{"compound": "Ca2Ir3NiGe4", "space_group": "C222", "system": "Sn(Ge) (site 1 of 3), 1 in 12", "method": "LDA", "remark": "doubtful: it includes the strain energy of another functional's geometry", "substitution energy [eV]": 0.65}
{"compound": "LiSr3NbO6", "space_group": "R-3c", "system": "Na substituting for Li, 1 in 4", "method": "mBEEF", "remark": "doubtful: it includes the strain energy of another functional's geometry", "substitution energy [eV]": 0.39}
{"compound": "ordered Hf0.75Ti0.25N", "space_group": "C2/m", "system": "B(N) (site 1 of 5), 1 in 24", "method": "BEEF-vdW", "remark": "doubtful: it includes the strain energy of another functional's geometry", "substitution energy [eV]": 1.90}
{"compound": "fcc cobalt", "method": "MVS", "density of states within about 0.2 eV of the Fermi level [states/eV per atom]": 0.998, "mean Fermi velocity [10⁵ m/s]": 4.188, "spin polarisation near the Fermi level [%]": -76.00, "largest spin moment on one atom [μB]": 1.832, "lab value": "Co (cubic close-packed (fcc), nanocrystalline, Fm-3m): ordered moment = 1.8 μB (film, 21.6 nm, for Co, 300 K, SQUID magnetometry)"}
{"compound": "AgPbSeF", "space_group": "P4/nmm", "method": "HSE06", "lattice constant a [Å]": 4.148, "lattice constant c [Å]": 9.507, "density [g/cm³]": 8.385, "mean distance to the nearest neighbour [Å]": 2.668, "shortest distance between two atoms [Å]": 2.557}
{"compound": "ScCoFeGe2", "space_group": "I-4m2", "system": "Ni(Fe), 1 in 5", "method": "BEEF-vdW", "remark": "doubtful: it includes the strain energy of another functional's geometry", "substitution energy [eV]": -0.58}
{"compound": "Sc5ZrIn4(101) surface", "space_group": "P4/mmm", "system": "9.7 Å film", "method": "HSE06", "theoretical band gap [eV]": 0.00}
{"compound": "ScPtIn2", "space_group": "I4/mmm", "method": "r²SCAN+SOC", "remark": "doubtful: it includes the strain energy of another functional's geometry", "formation energy [eV/atom]": -0.68}
{"compound": "LaRhSi2", "space_group": "P2_1/m", "method": "PBEsol+DMFT", "largest lasting moment of a d shell in the paramagnet [μB]": 0.052, "largest instantaneous moment of a d shell [μB]": 1.176, "mass enhancement of the quasiparticles": 1.036}
{"compound": "Ti3ZrO8", "space_group": "I-42m", "method": "GGA-PBEsol", "volume [Å³/atom]": 10.1}
{"compound": "SnPtO4", "space_group": "C2/m", "method": "SevenNet-l3i5+D3(BJ) (machine-learned potential)", "shear modulus (Hill average) [GPa]": 38.78, "Young's modulus (Hill average) [GPa]": 98.01, "Poisson's ratio (Hill average)": 0.264}
{"compound": "La2Cu3Pd3Ni4", "space_group": "Cmmm", "method": "GGA-PBEsol", "formation energy [eV/atom]": -0.35}
{"compound": "Zn4SbPN6", "space_group": "Cm", "method": "HSE06", "mean electron effective mass [m_e]": 0.25}
{"compound": "Y6MoSb2(10-10) surface", "space_group": "P-62m", "system": "14.0 Å film", "method": "BEEF-vdW", "work function [eV]": 3.13}
{"compound": "Ca2AgAl7", "space_group": "P4mm", "system": "neutral Ag vacancy, 40-atom cell", "method": "r²SCAN+SOC", "density of states within about 0.4 eV of the Fermi level [states/eV per atom]": 0.253}
{"compound": "Ba3ZnN2O(110) surface", "space_group": "P4/mmm", "system": "8.6 Å film", "method": "GGA-PBEsol", "electron affinity [eV]": 1.97}
{"compound": "MgY2F8", "space_group": "C2/m", "system": "(001) surface, 12.9 Å film", "method": "SevenNet-0 (machine-learned potential)", "surface energy [J/m2]": 0.64}
{"compound": "ordered Hf0.5Ti0.5N", "space_group": "R-3m", "system": "C(N), 1 in 14", "method": "SevenNet-0 (machine-learned potential)", "substitution energy [eV]": 1.50}
{"compound": "SrCo3B2", "space_group": "P6/mmm", "system": "neutral V(Co), 36-atom cell", "method": "HISS", "density of states within about 0.4 eV of the Fermi level [states/eV per atom]": 0.113}
{"compound": "Sc4AuSe3(110) surface", "space_group": "P2/c", "system": "9.8 Å film", "method": "HSE06", "density of states within about 0.2 eV of the Fermi level [states/eV per atom]": 0.427}
{"compound": "Zr5AlSn3", "space_group": "P6_3/mcm", "system": "B(Al), 1 in 4", "method": "LDA", "remark": "doubtful: it includes the strain energy of another functional's geometry", "substitution energy [eV]": -0.29}
{"compound": "Pt2Cu(001) surface", "space_group": "I4/mmm", "system": "5.6 Å film", "method": "r²SCAN+SOC", "surface energy [J/m2]": 2.06}
{"compound": "ordered Mg0.2Zn0.8O", "space_group": "Immm", "system": "Cd(Zn) (site 1 of 2), 1 in 20", "method": "PBEsol+D3(BJ)", "remark": "doubtful: it includes the strain energy of another functional's geometry", "substitution energy [eV]": 1.18}
{"compound": "WPt3", "space_group": "P63/mmc", "system": "Mo substituting for W, 1 in 6", "method": "SevenNet-l3i5 (machine-learned potential)", "substitution energy [eV]": -0.12}
{"compound": "ZrTiN2", "space_group": "P4mm", "system": "Mo substituting for Zr (site 4 of 4), 12.5% Mo", "method": "rMS-RPBEl", "density of states within about 0.4 eV of the Fermi level [states/eV per atom]": 0.417}
{"compound": "Zr2Co2Sn(100) surface", "space_group": "Cmmm", "system": "7.7 Å film", "method": "r²SCAN", "theoretical band gap [eV]": 0.00}
{"compound": "Nb6Mo5Rh(001) surface", "space_group": "Immm", "system": "6.8 Å film", "method": "r²SCAN", "surface energy [J/m2]": 3.04}
{"compound": "RbCd4P2As", "space_group": "R-3m", "system": "neutral V(P), 32-atom cell, from the pure elements", "method": "BEEF-vdW", "remark": "doubtful: it includes the strain energy of another functional's geometry", "formation energy [eV]": 1.30}
{"compound": "Sr2TeBr2", "space_group": "R-3m", "system": "nanosheet, 3 layers", "method": "HSE06+D3", "remark": "doubtful: the cell may not be fully relaxed", "height between the outermost atoms [Å]": 26.68, "mean spacing of the layers [Å]": 9.894}
{"compound": "ordered Al0.25In0.75S", "space_group": "Pm", "method": "GGA-PBEsol", "mean distance from In to its 4 nearest neighbours [Å]": 2.599, "mean distance from Al to its 4 nearest neighbours [Å]": 2.422}
{"compound": "InGaNAs", "space_group": "P3m1", "method": "GGA-PBEsol", "density of states within about 0.4 eV of the Fermi level [states/eV per atom]": 0.097}
{"compound": "CaH2F4", "space_group": "Fddd", "system": "neutral F vacancy, 28-atom cell", "method": "GGA-PBEsol", "remark": "doubtful: two programs disagree under PBEsol", "largest spin moment on one atom [μB]": 0.279}